DFT results

compound & symmetry & system & theory & remark & result & observed \\
\hline
CuBiO2 & P-1 & - & AM05 & - & calculated largest energy gap near the Fermi level 0.812 eV; calculated highest occupied to lowest unoccupied eigenvalue gap 0.812 eV & - \\
Cd$_{4}$Hg$_{3}$Se$_{2}$Te$_{5}$ & P1 & neutral vacancy on the tellurium sublattice (V$_{\mathrm{Te}}$) (site 5 of 5), supercell size: 28 atoms & LDA & - & calculated largest energy gap near the Fermi level 0.389 eV; calculated highest occupied to lowest unoccupied eigenvalue gap 0.389 eV & - \\
cation-ordered rocksalt trilithium niobate & - & - & v2-sregTM & - & calculated largest energy gap near the Fermi level 4.250 eV; calculated highest occupied to lowest unoccupied eigenvalue gap 4.250 eV & - \\
In$_{2}$Ga$_{2}$Al$_{3}$N$_{7}$ & R3m & neutral vacancy on the nitrogen sublattice (V$_{\mathrm{N}}$) (site 4 of 7), supercell size: 42 atoms & HSE06 & - & calculated largest energy gap near the Fermi level 2.010 eV; calculated highest occupied to lowest unoccupied eigenvalue gap 0.000 eV & - \\
La3MnGaSe7 & P63 & - & HSE06 & not the ground state & calculated largest energy gap near the Fermi level 2.493 eV; calculated highest occupied to lowest unoccupied eigenvalue gap 2.493 eV; maximum site-projected spin moment 4.564 Bohr magnetons & - \\
Cu2Ti3O8 & C2/m & neutral Ti vacancy (site 1 of 2), 26-atom cell & HSE06 & not the ground state & calculated largest energy gap near the Fermi level 1.625 eV; calculated highest occupied to lowest unoccupied eigenvalue gap 0.981 eV; net spin magnetization integrated over the cell 0.000 Bohr magnetons; maximum site-projected spin moment 0.001 Bohr magnetons & - \\
zinc aluminum selenide & I4$_{1}$/amd & substitutional phosphorus impurity at the selenium site (P$_{\mathrm{Se}}$), site fraction 1/32 & HSE06 & - & calculated largest energy gap near the Fermi level 2.214 eV; calculated highest occupied to lowest unoccupied eigenvalue gap 0.000 eV & undoped ZnAl2Se4 (I-4): band gap 3.52 eV (13 K, optical energy gap) \\
zinc aluminate spinel & - & substitutional molybdenum impurity at the aluminum site (Mo$_{\mathrm{Al}}$), site fraction 1/8 & r²SCANh & - & calculated largest energy gap near the Fermi level 2.780 eV; calculated highest occupied to lowest unoccupied eigenvalue gap 2.780 eV; net spin magnetization integrated over the cell 3 Bohr magnetons; maximum site-projected spin moment 1.926 Bohr magnetons & - \\
HfGeSi2O8 & Immm & - & r2SCAN & - & calculated largest energy gap near the Fermi level 3.310 eV; calculated highest occupied to lowest unoccupied eigenvalue gap 3.310 eV & - \\
Ca$_{5}$ZnO$_{6}$ & C2/m & - & optB88-vdW & - & calculated largest energy gap near the Fermi level 3.558 eV; calculated highest occupied to lowest unoccupied eigenvalue gap 3.558 eV & - \\
Rb$_{2}$MnCl$_{6}$ & Fm$\bar{3}$m & - & HLE16 & doubtful & calculated largest energy gap near the Fermi level 1.827 eV & - \\
antifluorite Li$_{6}$CoO$_{4}$ & - & substitutional sodium impurity at the lithium site (Na$_{\mathrm{Li}}$) (site 2 of 2), site fraction 1/24 & r2SCAN & - & calculated largest energy gap near the Fermi level 1.631 eV; calculated highest occupied to lowest unoccupied eigenvalue gap 1.631 eV & - \\
Ca$_{8}$AuBi$_{5}$ & I$\bar{4}$ & neutral calcium-on-bismuth antisite (Ca$_{\mathrm{Bi}}$) (site 2 of 2), supercell size: 28 atoms & HSE06 & - & calculated largest energy gap near the Fermi level 0.235 eV; calculated highest occupied to lowest unoccupied eigenvalue gap 0.137 eV; net spin magnetization integrated over the cell 1 Bohr magnetons; maximum site-projected spin moment 0.071 Bohr magnetons & - \\
Mg$_{3}$WO$_{6}$ & P2$_{1}$/c & substitutional tantalum impurity at the tungsten site (Ta$_{\mathrm{W}}$), site fraction 1/4 & r2SCAN & - & calculated largest energy gap near the Fermi level 3.466 eV; calculated highest occupied to lowest unoccupied eigenvalue gap 0.000 eV & - \\
orthorhombic lanthanum gallium oxide & Pnma & substitutional scandium impurity at the lanthanum site (Sc$_{\mathrm{La}}$), site fraction 1/8 & LDA & - & calculated largest energy gap near the Fermi level 3.446 eV; calculated highest occupied to lowest unoccupied eigenvalue gap 3.446 eV & undoped LaGaO3 (orthorhombic perovskite, Pnma): band gap 4.4 eV \\
In$_{2}$Al$_{4}$P$_{3}$Sb$_{3}$ & P3m1 & substitutional cadmium impurity at the indium site (Cd$_{\mathrm{In}}$) (next to 3 P and 1 Sb), site fraction 1/8 & HSE06 & - & calculated largest energy gap near the Fermi level 0.432 eV; calculated highest occupied to lowest unoccupied eigenvalue gap 0.000 eV & - \\
zinc-blende ZnSe & F-43m & - & HSE06 & - & calculated largest energy gap near the Fermi level 2.421 eV; calculated highest occupied to lowest unoccupied eigenvalue gap 2.421 eV & band gap 2.58 eV (298 K, direct) \\
Ga$_{6}$Al$_{15}$SiP$_{20}$ & Cm & - & r2SCAN & - & calculated largest energy gap near the Fermi level 1.478 eV; calculated highest occupied to lowest unoccupied eigenvalue gap 0.000 eV & - \\
RbSbS2 & P-1 & P substituting for S (site 3 of 4), 1 in 16 & DD-RSH-CAM & doubtful & calculated largest energy gap near the Fermi level 1.670 eV & - \\
CaFAt & - & substitutional sodium impurity at the calcium site (Na$_{\mathrm{Ca}}$) in a sheet, site fraction 1/8 & GAM & doubtful: the moment doesn't fit the electron count, so bands are partly filled on this k-mesh & calculated largest energy gap near the Fermi level 2.895 eV; calculated highest occupied to lowest unoccupied eigenvalue gap 0.000 eV & - \\
Al$_{5}$As$_{2}$Sb$_{3}$ & R3m & neutral arsenic-on-antimony antisite (As$_{\mathrm{Sb}}$) (site 2 of 3), supercell size: 40 atoms & evGW0@r²SCAN & - & calculated largest energy gap near the Fermi level 1.403 eV; calculated highest occupied to lowest unoccupied eigenvalue gap 1.403 eV & - \\
Mg$_{2}$BiAsO$_{6}$ & Cmcm & substitutional phosphorus impurity at the oxygen site (P$_{\mathrm{O}}$) (3-fold site), 8.33% P substitution & HSE06 & doubtful: a missing or small moment may come from starting with too little spin, or none & calculated largest energy gap near the Fermi level 2.061 eV; calculated highest occupied to lowest unoccupied eigenvalue gap 0.000 eV; net spin magnetization integrated over the cell 0.000 Bohr magnetons; maximum site-projected spin moment 0.000 Bohr magnetons & - \\
K$_{2}$GeCl$_{6}$ & I4/m & neutral hydrogen in an interstitial position (H$_{\mathrm{i}}$), supercell size: 36 atoms & optPBE-vdW & doubtful: the moment doesn't fit the electron count, so bands are partly filled on this k-mesh & calculated largest energy gap near the Fermi level 2.093 eV; calculated highest occupied to lowest unoccupied eigenvalue gap 0.000 eV & - \\
stannic sulfide & R$\bar{3}$m & substitutional hafnium impurity at the tin site (Hf$_{\mathrm{Sn}}$) (site 2 of 2), site fraction 1/12 & RS-DDH & - & calculated largest energy gap near the Fermi level 1.745 eV; calculated highest occupied to lowest unoccupied eigenvalue gap 1.745 eV & undoped SnS2 (CdI2 type, berndtite, P-3m1): band gap 2.2 eV \\